Task: estimate the DFT-HSE06 result for chalcopyrite copper aluminum diselenide (+1% uniaxial strain along [001], other dimensions held).
Answer: calculated minimum vertical band gap 2.260 eV, hole effective mass m$_{h}$* harmonically averaged over directions 0.482 mₑ, E$_{strained}$ − E$_{unstrained}$ 0.469 meV/atom and uniaxial stress (tension positive) 0.928 GPa
Experimentally, unstrained CuAlSe2 (chalcopyrite, I-42d) has a band gap of 2.67 eV.

Q: What does r2SCAN+D3(BJ) give for C12H18Cd2Cl4N6S2 in P-1?
A: The calculated minimum vertical band gap is 3.484 eV.

Task: estimate the B1WC result for SrAsH in R3m, No. 160 (-0.75% biaxial strain in the (0001) plane).
Answer: calculated minimum vertical band gap 2.459 eV and 50th-percentile optical transition energy 5.364 eV

Q: What does HSE12s give for NaAlSnPbO6 in R3?
A: The calculated minimum vertical band gap is 2.718 eV.

Q: What does mBJ give for Sr$_{2}$Cu$_{2}$ZnO$_{2}$S$_{2}$ in I4/mmm, No. 139?
A: The calculated minimum vertical band gap is 2.160 eV.

Q: What does revPBE0 give for NiN$_{4}$H$_{6}$O$_{4}$ in C2/m, No. 12 (at 2 GPa)?
A: The calculated minimum vertical band gap is 4.501 eV and the 50th-percentile optical transition energy is 10.91 eV.

Q: What does WC give for HfGeSeTe3 in Cmc21 (at 2 GPa)?
A: The calculated minimum vertical band gap is 0.343 eV.

Task: estimate the QSGW result for KMg$_{4}$PAs$_{2}$ in P4/mmm, No. 123 (at 3 GPa).
Answer: calculated minimum vertical band gap 1.885 eV

Task: estimate the DFT-HSE06 result for double perovskite tricalcium tungstate (+1.5% biaxial strain in the (100) plane).
Answer: calculated minimum vertical band gap 4.926 eV, E$_{strained}$ − E$_{unstrained}$ 4.092 meV/atom and average in-plane stress (tensile positive) 3.564 GPa

Task: estimate the DFT-HSE06 result for silver gallium selenide in R$\bar{3}$m, No. 166.
Answer: calculated minimum vertical band gap 1.186 eV
In the lab, AgGaSe2 (chalcopyrite, I-42d) shows a band gap of 1.83 eV (300 K).

Q: What does DFT-HSE06 give for Sr$_{2}$MgSe$_{3}$ in P$\bar{3}$m1, No. 164?
A: The calculated minimum vertical band gap is 3.241 eV, the G$_{H}$ is 27.82 GPa, the Hill-averaged Young's modulus is 70.42 GPa, the single-crystal elastic constant C11 is 81.12 GPa, the single-crystal elastic constant C12 is 35.10 GPa and the single-crystal elastic constant C13 is 32.36 GPa.

Task: estimate the PBE0 result for SrBi$_{2}$S$_{4}$ in Cmcm, No. 63.
Answer: calculated minimum vertical band gap 2.172 eV and 50th-percentile optical transition energy 4.704 eV

Task: estimate the DFT (LDA) result for indium monosulfide in Pnnm, No. 58 (+1.12% shear strain between [010] and [100]) (remark: doubtful: it relaxed to a cell whose proportions differ from the given one's by over 8%).
Answer: calculated minimum vertical band gap 1.341 eV
Experiment gives unstrained InS (orthorhombic, Pnnm) a smallest direct gap of 2.58 eV (single crystal, 10 K, optical absorption).

Task: estimate the DFT-r2SCAN result for diamond cubic Si in Fd-3m.
Answer: calculated minimum vertical band gap 2.756 eV
As measured, it has a smallest direct gap of 3.4 eV (298 K, at Γ).

Q: What does WC give for Bi$_{2}$TaSbO$_{8}$ in P2/c, No. 13?
A: The calculated minimum vertical band gap is 2.711 eV.

Q: What does r2SCANh give for calcium silicon nitride in P4/nmm, No. 129?
A: The calculated minimum vertical band gap is 1.951 eV and the 50th-percentile optical transition energy is 9.336 eV.
Experiment gives CaSiN2 (orthorhombic, Pbca) an optical gap of 4.16 eV (approximate value, diffuse reflection spectrum).

Task: estimate the r2SCAN0 result for LaAlSiO in P6$_{3}$mc, No. 186 (at 7.5 GPa).
Answer: calculated minimum vertical band gap 2.446 eV

Q: What does WC give for lead telluride in P6$_{3}$/mmc, No. 194 (+2% uniaxial strain along [0001]) (remark: doubtful: the gap is so narrow that the bands may be crossed or inverted)?
A: The calculated minimum vertical band gap is 0.204 eV.
In experiments on unstrained PbTe (rocksalt, Fm-3m), the smallest direct gap is 0.32 eV (300 K, direct).

Q: What does DFT-HSE06 give for Cu$_{2}$CdHfSe$_{4}$ in I$\bar{4}$2m, No. 121 (+1% uniaxial strain along [001])?
A: The calculated minimum vertical band gap is 2.125 eV, the E$_{strained}$ − E$_{unstrained}$ is 0.212 meV/atom and the uniaxial stress (tension positive) is 0.325 GPa.

Task: estimate the sX-LDA result for CN$_{2}$OSe$_{2}$ in P2$_{1}$2$_{1}$2$_{1}$, No. 19 (at 2 GPa).
Answer: calculated minimum vertical band gap 1.379 eV

Q: What does WC give for BaSn$_{2}$Te$_{3}$ in P$\bar{3}$m1, No. 164 (+2.4% uniaxial strain along [0001])?
A: The calculated minimum vertical band gap is 0.628 eV.

Task: estimate the HSE12 result for AsOF in P2$_{1}$, No. 4 (-1% biaxial strain in the (010) plane).
Answer: calculated minimum vertical band gap 6.019 eV

Task: estimate the DD-RSH-CAM+SOC result for C$_{8}$H$_{7}$BrO$_{2}$Ru in P$\bar{1}$, No. 2.
Answer: calculated minimum vertical band gap 5.719 eV

Task: estimate the DFT (LDA) result for C$_{25}$H$_{20}$BrNO$_{3}$ in P1, No. 1.
Answer: calculated minimum vertical band gap 2.931 eV

Q: What does GFN1-xTB (tight binding) give for B5N3As2 in Cm (+2% biaxial strain in the (001) plane)?
A: The calculated minimum vertical band gap is 2.407 eV.

Task: estimate the GW (G0W0 from PBE) result for Ge$_{2}$SSe in Pmn2$_{1}$, No. 31 (+1.6% biaxial strain in the (010) plane, other dimensions held).
Answer: calculated minimum vertical band gap 1.671 eV
Measurements on unstrained Ge2SSe (alloy, Pnma) find a smallest direct gap of 1.38 eV (polarised absorption and photoreflectance).

Q: What does r2SCAN+D3(BJ) give for gallium oxybromide in Pmmn, No. 59?
A: The calculated minimum vertical band gap is 3.477 eV.

Q: What does DFT (LDA) give for C9H4BrN3S2 in P21/c?
A: The calculated minimum vertical band gap is 1.798 eV.

Task: estimate the HSE06+D3(BJ) result for HfSn$_{4}$S$_{8}$Se$_{2}$ in C2/m, No. 12 (+3% biaxial strain in the (001) plane).
Answer: calculated minimum vertical band gap 1.832 eV

Q: What does CAM-B3LYP give for MgWS$_{4}$ in P2/c, No. 13 (remark: doubtful)?
A: The calculated minimum vertical band gap is 2.830 eV.

Task: estimate the DFT (LDA) result for GeSi$_{5}$ in P3m1, No. 156.
Answer: calculated minimum vertical band gap 0.709 eV

Q: What does DFT-HSE06 give for LaGaWO6 in P312?
A: The calculated minimum vertical band gap is 4.376 eV.